Task: estimate the DFT (PBEsol) result for ordered In₀.₅Ga₀.₅Se in P4/ncc (remark: doubtful: it includes the strain energy of another functional's geometry).
Answer: energy of formation -0.52 eV/atom

Q: What does DFT (PBEsol) give for willemite-II Si3N4 in I-43d (-1% biaxial strain in the (001) plane)?
A: The energy relative to the unstrained cell is 2.187 meV/atom and the mean in-plane stress, positive in tension is -3.509 GPa.

Q: What does DFT (PBEsol) give for TiTaNbCo₉ in P4mm?
A: The theoretical band gap is 0.00 eV.

Q: What does DFT (PBEsol) give for indium arsenide (+2.4% equibiaxial strain in (111), other strain components zero) (remark: without LO-TO splitting)?
A: The top optical phonon is 200 cm-1.
When unstrained InAs (F-43m) is measured, the highest zone-centre phonon is 214.8 cm⁻¹.

Q: What does DFT (r2SCAN) give for a sheet of NbOI2 (remark: doubtful)?
A: The mean electron mass is 0.41 m_e.

Task: estimate the DFT-LDA result for Ce2RuInO6 in P4/mmm (remark: doubtful).
Answer: density of states within about 0.2 eV of the Fermi level 1.721 states/eV per atom, spin polarisation near the Fermi level 82.79 % and largest spin moment on one atom 0.935 μB

Task: estimate the DFT (PBE) result for an atomically thin sheet of PdTa₂S₄Se₂.
Answer: lattice constant a 3.310 Å, lattice constant b 18.68 Å, mean distance to the nearest neighbour 2.450 Å and height between the outermost atoms 3.645 Å

Q: What does DFT (PBE) give for cobalt aluminide in Pm3̄m (same cell size and shape as RuAl)?
A: The net moment is 0.10 μB/atom.

Q: What does CHGNet 0.3.0 (machine-learned potential) give for TiGeSi in F222 (uniaxial [100] strain of +1.5%)?
A: The energy relative to the unstrained cell is 0.822 meV/atom and the uniaxial stress, positive in tension is 1.314 GPa.

Task: estimate the DFT (PBEsol) result for high-temperature tetragonal niobium oxyphosphate.
Answer: lattice constant a 6.445 Å, lattice constant c 4.060 Å, density 4.016 g/cm³ and mean distance to the nearest neighbour 1.603 Å

Task: estimate the DFT (r2SCAN) result for CuCdSe₂ in R3m.
Answer: energy of formation -0.39 eV/atom

Q: What does DFT (r2SCAN) give for B2 LuIr in Pm-3m (+0.5% biaxial strain in the (001) plane) (remark: doubtful)?
A: The density of states within about 0.2 eV of the Fermi level is 0.184 states/eV per atom and the mean Fermi velocity is 2.351 10⁵ m/s.

Q: What does DFT (r2SCAN) give for Ti₄FeS₈ in C2/m?
A: The shortest distance from Ti to its first shell of neighbours is 2.377 Å and the longest distance from Ti to its first shell of neighbours is 2.466 Å.

Q: What does DFT (PBEsol) give for Pb₃Ti₂SnO₉ in Pm (+2.25% equibiaxial strain in (001), other strain components zero) (remark: doubtful)?
A: The mean electron mass is 4.62 m_e.

Q: What does SevenNet-l3i5 (machine-learned potential) give for cubic lanthanum aluminate (uniaxial [111] strain of -3%)?
A: The energy relative to the unstrained cell is 11.09 meV/atom and the uniaxial stress, positive in tension is -10.80 GPa.

Task: estimate the DFT-LDA result for AlMoN₂ in P3̄m1.
Answer: density of states within about 0.2 eV of the Fermi level 0.275 states/eV per atom and mean Fermi velocity 6.607 10⁵ m/s

Q: What does DFT (PBEsol) give for cubic hafnium oxide?
A: The hole mass (harmonic mean over directions) is 0.707 m_e.

Q: What does DFT (r2SCAN) give for SrTl in Pm3̄m?
A: The volume is 33.7 Å³/atom.
When it is measured, the volume is 32.58 Å³/atom (diffraction).

Q: What does PET-OMat-S (machine-learned potential) give for LiZr₂S₄ in C2/m (remark: without LO-TO splitting)?
A: The top optical phonon is 356 cm-1.

Q: What does PET-OMat-S (machine-learned potential) give for ordered Ta₀.₅Nb₀.₅P in Pmm2?
A: The volume is 16.1 Å³/atom.

Q: What does GLLB-SC give for MgZnHf₂O₆ in R3 ((0001) in-plane biaxial strain of -1.6%)?
A: The mean electron mass is 0.49 m_e.

Task: estimate the DFT-LDA result for WTaTe₄ in P3̄m1.
Answer: theoretical band gap 0.00 eV

Q: What does PET-OMat-S (machine-learned potential) give for Hf₄TiWSi₂O₁₆ in P4̄m2?
A: The lowest optical phonon at the zone centre (negative if imaginary) is 30.38 cm⁻¹.

Q: What does PET-OMat-S (machine-learned potential) give for CuGaSSe in P3m1 ((112̄0) in-plane biaxial strain of +1%)?
A: The energy relative to the unstrained cell is 1.148 meV/atom and the mean in-plane stress, positive in tension is 0.876 GPa.